We ran PET-OMat-S (machine-learned potential) on Nb2Ir3Co3 (P-6m2, no. 187) and found that its mean atomic volume is 14 Å3/atom. When AgCu8 (P-31m, no. 162) (uniaxial strain ∥ [1-100]: +1%) is calculated with GFN1-xTB (tight binding), the elastic strain energy is 0.347 meV per atom and the uniaxial normal stress (compression negative) is 0.580 GPa. We ran rMS-RPBEl on SnGeSe3 (P-31m, no. 162) (remark: doubtful: it includes the strain energy of another functional's geometry) and found that its ΔEf is -0.2 eV per atom. When NbSn2 (P6422, no. 181) is calculated with r2SCAN, the ρ is 8.829 g/cm3, the mean nearest-neighbour distance is 2.926 Å, the lattice parameter a is 5.376 Å, the c is 7.447 Å and the minimum nearest-neighbour distance for Sn is 2.926 Å. In experiments on NbSn2 (Fddd), the density is 8.08 g/cm³. We ran PET-OMat-S (machine-learned potential) on Hf2W7 (P-3m1, no. 164) and found that its compression modulus is 235 GPa. When Ba3SiS (Imma) is calculated with WC, the calculated lowest direct bandgap is 0.351 eV. When Cu2ZnSnS4 (copper zinc tin sulphide) (Ama2, no. 40) is calculated with r2SCAN, the mean atomic volume is 20 Å3/atom. Experiment gives Cu2ZnSnS4 (I-4) a volume of 20.02 Å³/atom (293 K, diffraction). We ran PBEsol on ordered Al2Si1.5Ge0.5O7 (R-3m, no. 166) (at the lattice parameters of Sc4Si3GeO14) and found that its calculated lowest direct bandgap is 2.771 eV.